tetragonal AlBN<sub>2</sub>(100) slab in P-4m2, 4.2 Å thick layer by LAK → calculated minimum direct band gap 1.847 eV
orthorhombic SiGe(010) slab in Pnnm, H-capped slab of thickness 11.8 Å by hybrid DFT (HSE06) → calculated minimum direct band gap 1.704 eV, E<sub>surf</sub> with the bulk solid and H<sub>2</sub> molecules as reference states 0.187 J/m^2
orthorhombic Zn<sub>2</sub>CdMg<sub>2</sub>Se<sub>5</sub>(100) slab in Imm2, 6.2 Å thick layer by hybrid DFT (HSE06) → calculated minimum direct band gap 3.027 eV
SnGe2Se2Te in Cmc21, (110) surface, 5.7 Å film by HSEsol → calculated minimum direct band gap 1.716 eV
monoclinic AlBa<sub>2</sub>SiP(010) slab in P2<sub>1</sub>/m, 17.3 Å thick layer by hybrid DFT (HSE06) → calculated minimum direct band gap 0.765 eV
cubic RhAgRb<sub>2</sub>Cl<sub>6</sub> in Fm-3m by HSE12s → calculated minimum direct band gap 2.747 eV
monoclinic AuKBr<sub>3</sub>(100) slab in C2/m, 16.2 Å thick layer by hybrid DFT (HSE06) → calculated minimum direct band gap 1.156 eV
tetragonal magnesium boron nitride(110) slab in P4/mmm, 8.7 Å thick layer by HSE12s → calculated minimum direct band gap 2.030 eV
rhombohedral CsO<sub>3</sub>Br(11-20) slab in R3m, 12.9 Å thick layer by HISS+SOC → calculated minimum direct band gap 6.743 eV
orthorhombic CuCsS(100) slab in Cmcm, 7.9 Å thick layer by hybrid DFT (HSE06) → calculated minimum direct band gap 1.290 eV
Fr2Na3Br5 in C2/m, (010) surface, 9.3 Å film by DFT (r2SCAN) → calculated minimum direct band gap 4.362 eV
monoclinic copper aluminum ditelluride in Pm, 2D slab, 3 layers thick by HISS → calculated minimum direct band gap 2.053 eV [experiment: bulk CuAlTe2 (chalcopyrite, I-42d): band gap = 2.06 eV (300 K)]
wolframite-type magnesium molybdate(010) slab in P2/c, 11.4 Å thick layer by hybrid DFT (HSE06) → calculated minimum direct band gap 4.323 eV [experiment: MgMoO4 (C2/m): optical gap = 4.97 eV (the energy at which the edge's Urbach tails converge, from 100 to 500 K, by optical absorption, on a single crystal)]
monoclinic Zr<sub>2</sub>Hf<sub>3</sub>Se<sub>10</sub> in C2/m by rev-vdW-DF2 → calculated minimum direct band gap 0.555 eV
rhombohedral Mo<sub>2</sub>Nb<sub>2</sub>O<sub>11</sub> in R-3m, 2D slab, 2 layers thick by HSE12 → calculated minimum direct band gap 4.111 eV, m<sub>h</sub>* (harmonic average over directions) 1.391 m₀
tetragonal Be<sub>2</sub>CaN<sub>2</sub>(100) slab in I4/mcm, 5.5 Å thick layer by hybrid DFT (HSE06) → calculated minimum direct band gap 2.790 eV